Simulation summary

crystal; space group; method; volume [Å³/atom]; experiment
CsTaB2O6; Cm; PBE0; 14.7; CsTaB2O6 (Pmn21): volume 14.41 Å³/atom (diffraction)
rhombohedral Ga2Se3; #166; r2SCAN+rVV10; 21.7; Ga2Se3 (Cc): volume 24.56 Å³/atom (diffraction)
tetragonal AgPb4Te4I; #87; r2SCAN+rVV10; 33.1; -
Pb2(CN2)S; R-3m; r2SCAN+rVV10; 20.2; -
kesterite Ag2ZnGeS4; #82; DFT (r2SCAN); 21.5; -
tetragonal ZrGaAl2; #139; DFT (r2SCAN); 17.2; -
monoclinic Na5(HPO4)(PO4); #8; DFT (r2SCAN); 12.7; -
triclinic ordered NbOBr1.5Cl0.5; #1; r2SCAN+D4; 22.6; -
tetragonal Na6Li2Hg; #139; DFT (r2SCAN); 30.4; -
tetragonal KAcO2; #141; DFT (r2SCAN); 19.7; -
tetragonal LiCaBiTe; #129; r2SCAN+rVV10; 27.4; -
C15 LuRh2; Fd-3m; r2SCAN+rVV10; 16.8; volume 16.99 Å³/atom (diffraction)
K3PdF5; Pnma; r2SCAN+rVV10; 17.8; -
trigonal Li3YBi2; #164; DFT (r2SCAN); 22.7; -
tetragonal KIr2As2; #139; DFT (r2SCAN); 21.7; -
Rb2ZrTe2Se; Cmc21; r2SCAN+rVV10; 40.1; -
tetragonal Li4CdO3; #119; r2SCAN+rVV10; 9.9; -
monoclinic Sm2CoAlO6; #14; r2SCAN+U; 10.5; -
orthorhombic Rb2PtTeSe; #44; DFT (r2SCAN); 32.5; -
rhombohedral Al3VO7; #160; DFT (r2SCAN); 10.9; -
tetragonal La6YTh; #123; DFT (r2SCAN); 35.9; -
trigonal Zn3Mo4S8Cl6; #149; r2SCAN+rVV10; 20.4; -
double perovskite Ba2ScTaO6; Fm-3m; hybrid DFT (HSE06); 13.9; -
rhombohedral Ti4MoC4N; #166; DFT (r2SCAN); 10.0; -